First-principles data

rock-salt ScS
functional: PBEsol
energy of formation: -2.01 eV/atom
experiment: formation enthalpy -413 kJ/mol, or -2.14 eV/atom (powder, 298 K, mass-loss Knudsen effusion)

monoclinic Mg₂Cs₂Te₃ [C2/m]
functional: r²SCAN+rVV10
energy of formation: -1.21 eV/atom

tetragonal MnLa₂Sb₄ [P4̄m2]
functional: r2SCAN
energy of formation: -0.92 eV/atom

orthorhombic SrCaC₂O₆ [Pmc2₁]
functional: r2SCAN
energy of formation: -2.45 eV/atom

half-Heusler CdNaAs
functional: r2SCAN
energy of formation: -0.48 eV/atom

RbFeIO6 [P312]
functional: r²SCAN+U
energy of formation: -1.03 eV/atom

Mg2PdAg [P4/mmm]
functional: r2SCAN
energy of formation: -0.47 eV/atom

trigonal VTi₄Ge₃ [P3̄1m]
functional: r2SCAN
energy of formation: -0.71 eV/atom

tetragonal Sr₄As₂O [I4/mmm]
functional: r²SCAN+rVV10
energy of formation: -1.88 eV/atom

SrYScTe4 [Pnma]
functional: r²SCAN+rVV10
energy of formation: -1.70 eV/atom

VMnCoGa [P-43m]
functional: r2SCAN
energy of formation: -0.26 eV/atom

tetragonal BeHg₃Se₄ [I4̄2m]
functional: r²SCAN+rVV10
energy of formation: -0.39 eV/atom